Simulation summary

| Formula | Space group | System | expt. | Theory | Volume [Å³ per atom] |
|---|---|---|---|---|---|
| Sc₂InBN₄ | P2/m, No. 10 | - | - | PET-MAD-S 1.6 (machine-learned potential) | 12.9 |
| GeS₂ | Ibam, No. 72 | (001)-plane biaxial strain: -2.4% | unstrained GeS2 (I-42d): volume 22.88 Å³/atom (diffraction) | r2SCAN+D3(BJ) | 24.6 |
| Mo₄N₃ (molybdenum nitride) | I4/mmm, No. 139 | pressure: 4 GPa | - | DFT (PBE) | 10.9 |
| fluorite-type CoSi₂ | Fm-3m, No. 225 | +1% axial strain in the [111] direction | unstrained CoSi2 (Fm-3m): volume 12.87 Å³/atom (diffraction) | DFT (PBE) | 12.9 |
| Hf₅SiN₈ | F-43m, No. 216 | - | - | PET-OMat-S (machine-learned potential) | 12.5 |
| YScIn₂N₄ (yttrium scandium indium nitride) | Cm, No. 8 | (100)-plane biaxial strain: +2% | - | DFT-LDA | 12.8 |
| ordered Ge₀.₅Si₂.₅N₄ | Pm, No. 6 | (001)-plane biaxial strain: +2% | - | GFN1-xTB (tight binding) | 11.8 |
| SrAl₂ZrO₆ (strontium aluminum zirconium oxide) | Imm2, No. 44 | (001)-plane biaxial strain: +1.6% | - | DFT (PBE) | 10.9 |
| t-HfO₂ | - | - | HfO2 (P21/c): volume 11.53 Å³/atom (diffraction) | PET-OMAD-S (machine-learned potential) | 10.9 |
| ordered In₀.₅Ga₀.₅P₀.₅As₀.₅ | P3m1, No. 156 | - | - | DFT-LDA | 23.5 |
| TiNbN2 | P4/mmm | - | - | PET-OMAD-S (machine-learned potential) | 10.0 |
| YScO₃ (yttrium scandium oxide) | Pnma, No. 62 | - | - | DFT (PBE) | 12.5 |